Calculated properties

Within hybrid DFT (HSE06), Au2CdGeS4 in Pmn2_1, #31 ((100) in-plane biaxial strain of +0.8%) is found to have a calculated electronic band gap of 2.0 eV.
Nb11Ru in Immm, #71 was studied in MACE-MPA-0 (machine-learned potential), where its lowest zone-center optical phonon frequency (negative if imaginary) equals 112.7 1/cm.
Within PET-OMAD-S (machine-learned potential), HfZr3P4 in P-6m2, #187 is found to have a formation enthalpy of -1.5 eV/atom.
Mg4ZrTaFe2Rh8 in I4/mmm, #139 was studied in DFT (PBEsol), where its magnetic moment per atom equals 0.5 Bohr magnetons per atom.
Within vdW-DF, ZnBi2S4 in P-3m1, #164 is found to have a calculated electronic band gap of 0.4 eV.
Li4CdN2 in C2/m, #12 ((0001) in-plane biaxial strain of +2.4%) was studied in DFT (LDA), where its hole effective mass (harmonic mean over directions) equals 1.171 m_e, its energy relative to the unstrained structure equals 5.494 meV atom⁻¹ and its ⟨σ∥⟩ (tension positive) equals 3.316 GPa.
Hg2SnSiP4 in Fmm2, #42 was studied in hybrid DFT (HSE06) (remark: doubtful: it includes the strain energy of another functional's geometry), where its configurational energy (I-4 ordering taken as zero) equals 47.46 meV atom⁻¹.
PdCoO2 delafossite was studied in DFT (r2SCAN), where its lattice parameter a equals 2.830 Å, its c-axis lattice parameter equals 17.77 Å, its theoretical density equals 7.980 g cm⁻³ and its mean nearest-neighbour distance equals 1.922 Å. Measurements on it find a = 2.83, c = 17.73 Å (3R delafossite, 300 K).
GaInAl2N4 in C2/m, #12 (-1.5% [001] uniaxial strain) was studied in DFT (r2SCAN), where its atomic volume equals 10 Å³/atom.
Sr2FeZnO6 in Fm-3m, #225 was studied in DFT (PBEsol) (remark: doubtful: two programs disagree under PBEsol), where its largest local magnetic moment (spin contribution) equals 2.268 μB.
RhSn4 in P3_121, #152 was studied in HISS, where its calculated electronic band gap equals 0.0 eV.
Pd6NiBi in P4/mmm, #123 was studied in DFT (PBEsol), where its lattice parameter a equals 3.976 Å, its c-axis lattice parameter equals 7.700 Å, its theoretical density equals 12.36 g cm⁻³, its mean nearest-neighbour distance equals 2.707 Å, its minimum first-shell distance around Pd equals 2.672 Å and its largest Pd–ligand distance in the first coordination shell equals 2.866 Å.
Sn2SiSSe5 in P3m1, #156 was studied in LDA (VWN) (remark: doubtful: the gap is so narrow that the bands may be crossed or inverted), where its calculated electronic band gap equals 0.1 eV.
Within MS-B86bl, Ti2Rh2Co2ZnAl in Fmm2 is found to have a D(E) averaged from about 0.4 eV below to about 0.4 eV above EF of 0.602 states/eV per atom.
Within DFT (r2SCAN), Nb5Mn4Ru in P4/mmm, #123 ((001) in-plane biaxial strain of +3%) is found to have a lattice parameter a of 3.163 Å, a c-axis lattice parameter of 15.13 Å, a theoretical density of 8.617 g cm⁻³, a mean nearest-neighbour distance of 2.682 Å, a minimum first-shell distance around Mn of 2.662 Å and a largest Mn–ligand distance in the first coordination shell of 2.712 Å.
rutile TaO2 ((110) in-plane biaxial strain of -2.4%) was studied in DFT (PBEsol), where its atomic volume equals 11 Å³/atom. Experiment gives unstrained TaO2 (I41/a) a volume of 11.31 Å³/atom (diffraction).
Within mBEEF, FrAgCu2S2 in C2/c (P-1 order) (remark: doubtful: it includes the strain energy of another functional's geometry) is found to have an energy measured from that of the C2/m ordering with an unlike-pair fraction of 67% of 0.594 meV atom⁻¹.
Within rVV10, HfTiTe4 in P2/c, #13 is found to have an atomic volume of 30 Å³/atom.
Hf3ZrO8 in Cm, #8 was studied in SevenNet-0+D3(BJ) (machine-learned potential), where its formation enthalpy equals -3.5 eV/atom.
Within SG4, AgLi2IrH6 in P-3m1, #164 is found to have an electron effective mass of 0.49 m_e.
GeTeF6 in R-3, #148 (under an applied pressure of 5 GPa) was studied in DFT (LDA), where its electron effective mass equals 0.86 m_e.
TiFeRhGe in F-43m, #216 was studied in mBEEF, where its D(E) averaged from about 0.2 eV below to about 0.2 eV above EF equals 0.412 states/eV per atom, its average electron speed at the Fermi level equals 2.998 10⁵ m/s, its spin polarization P close to the Fermi level equals 92.82 % and its largest local magnetic moment (spin contribution) equals 1.338 μB.
HfPdPb in F-43m, #216 was studied in hybrid DFT (HSE06), where its Voigt-Reuss-Hill Poisson ratio ν_VRH equals 0.303, its longitudinal wave speed cL in a polycrystal equals 4.005 km/s, its vt (polycrystal) equals 2.128 km/s and its Debye temperature from elastic constants equals 253.3 K.
Within DFT (r2SCAN), ZrTiPd2Si4 in Pm, #6 is found to have an atomic volume of 16 Å³/atom.
Within hybrid DFT (HSE06), Cs3Tl2GaO6 in C2/m, #12 (remark: doubtful) is found to have a hole effective mass (harmonic mean over directions) of 1.467 m_e.
Within DFT (PBEsol), Ba2AuAg3Ge4 in P-4m2 is found to have a D(E) averaged from about 0.2 eV below to about 0.2 eV above EF of 0.484 states/eV per atom.
Sn3Ge12Si in R3m, #160 ((0001) in-plane biaxial strain of +1.6%) was studied in hybrid DFT (HSE06), where its atomic volume equals 26 Å³/atom.
Within rVV10, NbCo2 in P6_3/mmc, #194 ((0001) in-plane biaxial strain of -1.6%) (remark: doubtful) is found to have a magnetic moment per atom of 0.0 Bohr magnetons per atom.
CoNiPt2 in P-6m2, #187 was studied in DFT (r2SCAN) (remark: doubtful: two programs disagree under PBEsol), where its D(E) averaged from about 0.2 eV below to about 0.2 eV above EF equals 0.982 states/eV per atom.
Cr3Pt2Pd5 in P4/mmm was studied in PET-OMat-S (machine-learned potential), where its lowest zone-center optical phonon frequency (negative if imaginary) equals 46.74 1/cm.
Within DFT (r2SCAN), D022 NbPd3 in I4/mmm, #139 ((001) in-plane biaxial strain of -2.4%) is found to have an atomic volume of 15 Å³/atom. As measured, unstrained NbPd3 (I4/mmm) has a volume of 14.90 Å³/atom (diffraction).
Within vdW-DF3-opt2, LaF3 in P6_3/mmc, #194 (+2% [0001] uniaxial strain) is found to have a calculated electronic band gap of 6.1 eV. As measured, unstrained LaF3 (P-3c1) has a band gap of 9.7 eV.